Q: What does GGA-PBE give for the V(Cd)× defect in trigonal CdHgTe₂ (#156) (relative to the pure elements, supercell of 36 atoms) (remark: doubtful: it includes the strain energy of another functional's geometry)?
A: The defect formation energy is 1.57 eV.

Q: What does GGA-PBEsol give for Zn substituting for Al in CuAlGe2P4 (I-4) (1 in 4) (remark: doubtful: it includes the strain energy of another functional's geometry)?
A: The energy of substitution is 0.84 eV.

Task: estimate the DFT-LDA result for cubic CsRb₃Au₄ (#229).
Answer: enthalpy of formation -0.13 eV/atom

Task: estimate the PW91 result for the (010) surface plane of monoclinic TiIrO₄ (#14) (9.2 Å thick).
Answer: calculated band gap 0.00 eV

Task: estimate the GGA-PBE result for the (112̄0) surface plane of hexagonal LaAgCu (#187) (6.9 Å thick).
Answer: mean distance to the closest neighbouring atom 2.786 angstrom, distance between the top and bottom atomic planes of the slab 4.766 angstrom and minimum atomic pair distance r_min 2.579 angstrom

Q: What does PET-OMAD-S (machine-learned potential) give for the P(Se) defect in rhombohedral BiSbSeTe₂ (#160) (substitution level 1/7) (remark: doubtful: it includes the strain energy of another functional's geometry)?
A: The energy of substitution is 1.15 eV.

Q: What does HSE06@PBE give for the (10-10) surface of BaCP2 (R-3m) (6.0 Å film)?
A: The EA is 3.30 eV.

Q: What does r²SCAN give for the (11-20) surface of delafossite CuInO2 (R-3m) (8.4 Å film)?
A: The ionisation energy is 4.47 eV.

Task: estimate the GGA-PBEsol result for Zr2VC3 (Immm).
Answer: enthalpy of formation -0.66 eV/atom

Q: What does mBJ give for monoclinic AgCu₇O₄ (#10)?
A: The calculated maximum bandgap in the neighbourhood of the Fermi energy is 0.844 eV and the calculated electronic gap between occupied and empty levels is 0.844 eV.

In the lab, bulk MgSnN2 (alloy, Fm-3m) shows a band gap of 2.3 eV.
Q: What does r²SCAN+rVV10 give for the (112̄0) surface plane of rhombohedral magnesium tin nitride (#160) (5.1 Å thick)?
A: The calculated band gap is 0.36 eV.

Task: estimate the GGA-PBEsol result for cubic Ca₄Cl₅F₃ (#215) (remark: doubtful).
Answer: hole effective mass (harmonic mean over directions) 0.990 m0

Q: What does r²SCAN give for the (001) surface plane of orthorhombic Ti₂CrN₃ (#71) (4.4 Å thick)?
A: The magnetic moment per atom is 0.42 μ_B/atom.

Q: What does GGA-PBE give for the Ba(La) defect in tetragonal LaPd₂Ge₂ (#139) (substitution level 1/5)?
A: The density of states N(E) averaged over approximately EF ± 0.4 eV is 0.621 states/eV per atom.

Task: estimate the GGA-PBEsol result for a (100) film of TaZrN (about 8 Å thick).
Answer: a 3.079 angstrom, unit cell dimension b 9.157 angstrom, mean distance to the closest neighbouring atom 2.115 angstrom and geometric thickness (center to center of the outermost atoms) 6.145 angstrom

Q: What does GGA-PBEsol give for the (010) surface plane of monoclinic TaNbO₅ (#11) (5.7 Å thick)?
A: The ionisation energy is 6.17 eV.

Task: estimate the DFT-LDA result for spinel zinc indate (#227).
Answer: volume per atom 12.5 Å³ per atom

Task: estimate the GGA-PBEsol result for the (001) surface of CdSb (Pbca) (4.3 Å film).
Answer: mean distance to the closest neighbouring atom 2.734 angstrom, distance between the top and bottom atomic planes of the slab 2.276 angstrom and minimum atomic pair distance r_min 2.734 angstrom

Task: estimate the rSCAN result for the V(Al)× defect (next to 1 As and 3 Sb) in monoclinic Al₂Ga₂AsPSb₂ (#6) (simulation box of 32 atoms) (remark: doubtful).
Answer: total magnetization of the cell 0.333 μB and highest spin magnetic moment among all atomic sites 0.036 μB

Task: estimate the GGA-PBEsol result for the (100) surface plane of monoclinic Co₆Pd (#12) (3.9 Å thick).
Answer: surface energy per unit area 3.00 J/m²

Q: What does BLYP give for the (010) surface plane of orthorhombic FeNiB₂ (#31) (15.3 Å thick)?
A: The calculated band gap is 0.00 eV.

Task: estimate the revPBE result for the Mn(Fe) defect in bcc elemental iron (#229) (12.5% Mn doping).
Answer: density of states N(E) averaged over approximately EF ± 0.4 eV 1.040 states/eV per atom, spin polarization near EF 43.57 %, total magnetization of the cell 15.71 μB and highest spin magnetic moment among all atomic sites 2.143 μB

Task: estimate the GGA-PBEsol result for the Zn(Fe) defect in rhombohedral diiron trioxide (#167) (substitution level 1/16).
Answer: a 4.728 angstrom, unit-cell edge length c 13.18 angstrom, mean dopant–neighbour distance over the 6 closest atoms 2.039 angstrom and per-atom volume change ΔV/V0 1.216 %

In the lab, CdTe (P63mc) shows a band gap of 1.47 eV (film, UV-Vis absorption).
Q: What does PBE0@PBE give for the (10-10) surface of wurtzite CdTe (P63mc) (12.1 Å film)?
A: The calculated Eg^dir is 2.521 eV.

As measured, Si3N4 (amorphous) has an electron affinity of 2.1 eV.
Task: estimate the GGA-PBEsol result for the (0001) surface plane of beta-trisilicon tetranitride (#176) (5.8 Å thick).
Answer: EA 3.93 eV

Q: What does GGA-PBE give for the (001) surface of α-cristobalite SiO2 (P41212) (8.9 Å film)?
A: The mean distance to the closest neighbouring atom is 1.596 angstrom, the distance between the top and bottom atomic planes of the slab is 8.085 angstrom and the minimum atomic pair distance r_min is 1.523 angstrom.

Task: estimate the SCAN result for the Se(Te)× defect in trigonal PtSeTe (#164) (simulation box of 24 atoms).
Answer: density of states N(E) averaged over approximately EF ± 0.4 eV 0.307 states/eV per atom

Q: What does PET-OMAD-S (machine-learned potential) give for Na3PSe4 (P-421c)?
A: The enthalpy of formation is -0.74 eV/atom.

Q: What does r²SCAN give for V substituting for Hf in HfZrN2 (P-3m1) (1 in 8)?
A: The a is 3.141 angstrom, the unit-cell edge length c is 10.89 angstrom, the mean dopant–neighbour distance over the 6 closest atoms is 2.231 angstrom and the per-atom volume change ΔV/V0 is -1.349 %.

Task: estimate the r²SCAN result for the Si(Ge)× defect in tetragonal WGeSi (#107) (relative to the pure elements, supercell of 27 atoms) (remark: doubtful: it includes the strain energy of another functional's geometry).
Answer: defect formation energy -0.60 eV

Q: What does SevenNet-l3i5 (machine-learned potential) give for the Mo(Se)× defect in trigonal WMoSeTe₃ (#156) (relative to the pure elements, supercell of 24 atoms) (remark: doubtful: it includes the strain energy of another functional's geometry)?
A: The defect formation energy is 3.58 eV.

Task: estimate the GGA-PBE result for a neutral Cr vacancy (6-fold site) in a sheet of Cr3AlO4Cl4 (24-atom cell) (remark: doubtful).
Answer: EA 6.22 eV